DFT-PBE run on τ-boride V2Co21B6 finished: mean atomic volume = 9.7 Å^3/atom
DFT-r2SCAN run on rhombohedral Al1 Ga1 Mg1 O4 (R3m, rhombohedral), at 9 GPa finished: mean atomic volume = 9.8 Å^3/atom
DFT-PBE run on rhombohedral F4 Na1 Sc1 (R-3m, rhombohedral) finished: mean atomic volume = 12.7 Å^3/atom; vs experimental value: F4 Na1 Sc1 (P31): volume = 12.50 Å³/atom (293 K, diffraction)
DFT-PBEsol run on trigonal Al1 Ga2 P3 (P3m1, trigonal) finished: mean atomic volume = 20.2 Å^3/atom
DFT-PBEsol run on rhombohedral Hf1 O6 Sn1 Zn2 (R3, rhombohedral), +0.8% biaxial strain in the (11-20) plane finished: mean atomic volume = 11.5 Å^3/atom
PET-OMat-S (machine-learned potential) run on monoclinic C2 Cr1 Nb3 (Cm, monoclinic) finished: mean atomic volume = 13.3 Å^3/atom
rev-vdW-DF2 run on 1T-CrSe2 finished: mean atomic volume = 19.8 Å^3/atom
MACE-MPA-0 (machine-learned potential) run on monoclinic Ag1 Hg1 Pd2 (C2/m, monoclinic), -1% biaxial strain in the (010) plane finished: mean atomic volume = 17.2 Å^3/atom
MACE-MPA-0+D3(BJ) (machine-learned potential) run on rhombohedral Al2 N5 Sc2 Y1 (R3m, rhombohedral), -0.75% biaxial strain in the (10-10) plane finished: mean atomic volume = 10.5 Å^3/atom
DFT-r2SCAN run on palmierite-type Ba3Nb2O8 (R-3m, rhombohedral), +4.5% uniaxial strain along [1-100] finished: mean atomic volume = 17.8 Å^3/atom; vs experimental value: unstrained Ba3Nb2O8 (R-3m): volume = 17.29 Å³/atom (diffraction)
PET-OMat-S (machine-learned potential) run on orthorhombic C5 Hf1 Nb1 Ta3 (Imm2, orthorhombic) finished: mean atomic volume = 11.5 Å^3/atom
SevenNet-l3i5 (machine-learned potential) run on monoclinic Al1 O6 Sc3 (Pm, monoclinic) finished: mean atomic volume = 11.8 Å^3/atom
DFT-PBEsol run on monoclinic Ba1 O5 Ti2 (C2, monoclinic), -2.4% biaxial strain in the (100) plane finished: mean atomic volume = 12.2 Å^3/atom; vs experimental value: unstrained Ba1 O5 Ti2 (C2): volume = 12.70 Å³/atom (293 K, diffraction)
LAK run on zinc-blende TaC finished: mean atomic volume = 14.3 Å^3/atom; vs experimental value: TaC (Fm-3m): volume = 11.04 Å³/atom (diffraction)
PET-OMat-S (machine-learned potential) run on trigonal Al1 Ga2 N3 (P-3m1, trigonal), at 8 GPa finished: mean atomic volume = 9.0 Å^3/atom
PET-OMat-S (machine-learned potential) run on orthorhombic Co1 Fe1 Mn1 Ni1 (Pmm2, orthorhombic) finished: mean atomic volume = 10.7 Å^3/atom
MACE-MPA-0 (machine-learned potential) run on Ni2GeTi (Pmmn) finished: mean atomic volume = 12.7 Å^3/atom
rev-vdW-DF2 run on monoclinic N5 Nb1 Ti2 Zr2 (C2/m, monoclinic), -3% biaxial strain in the (001) plane finished: mean atomic volume = 10.4 Å^3/atom
DFT-r2SCAN run on LaPd3B (Pm-3m), at 16 GPa finished: mean atomic volume = 15.4 Å^3/atom; vs experimental value: LaPd3B (Pm-3m) at ambient pressure: volume = 15.13 Å³/atom (diffraction)
PET-OMAD-S (machine-learned potential) run on monoclinic Ge3 N8 Si3 (Pm, monoclinic), +1.6% biaxial strain in the (001) plane finished: mean atomic volume = 11.6 Å^3/atom
MACE-MPA-0+D3(BJ) (machine-learned potential) run on Sc4AlN5 (R-3m), +1% biaxial strain in the (0001) plane finished: mean atomic volume = 10.8 Å^3/atom
PET-OMAD-S (machine-learned potential) run on tetragonal Te2 Tl1 Y1 (I4/mcm, tetragonal) finished: mean atomic volume = 32.6 Å^3/atom
DFT-PBE run on cubic In (Im-3m, cubic), +2% uniaxial strain along [111] finished: mean atomic volume = 27.3 Å^3/atom; vs experimental value: unstrained In (I4/mmm): volume = 25.49 Å³/atom (diffraction)
SevenNet-l3i5 (machine-learned potential) run on Ca4PTaS8 (C2/m) finished: mean atomic volume = 22.5 Å^3/atom
DFT-PBEsol run on orthorhombic Al1 N3 Sc2 (Immm, orthorhombic) finished: mean atomic volume = 10.3 Å^3/atom
SevenNet-l3i5 (machine-learned potential) run on trigonal C3 Ge1 Si3 Sn1 (P3m1, trigonal), at 12 GPa finished: mean atomic volume = 13.3 Å^3/atom
CHGNet 0.3.0 (machine-learned potential) run on tetragonal Mo1 O6 Sr2 Ti1 (I4/m, tetragonal) finished: mean atomic volume = 12.8 Å^3/atom
rigid-ion Morse (force field) run on rhombohedral Al1 O3 Sc1 (R3c, rhombohedral), +1% biaxial strain in the (0001) plane finished: mean atomic volume = 10.2 Å^3/atom; vs experimental value: unstrained Al1 O3 Sc1 (Pnma): volume = 9.30 Å³/atom (283 K, diffraction)
AM05 run on pyrochlore Pb2Ta2O7 (Fd-3m, cubic) finished: mean atomic volume = 13.9 Å^3/atom
MACE-MPA-0 (machine-learned potential) run on trigonal Ge2 Pb1 Si1 (P3m1, trigonal), -1.6% uniaxial strain along [1-100] finished: mean atomic volume = 26.4 Å^3/atom
DFT-PBEsol run on FeB-type ZrSi finished: mean atomic volume = 17.3 Å^3/atom; vs experimental value: volume = 17.41 Å³/atom (diffraction)
optB88-vdW run on cubic NbC finished: mean atomic volume = 11.3 Å^3/atom; vs experimental value: volume = 11.16 Å³/atom (diffraction)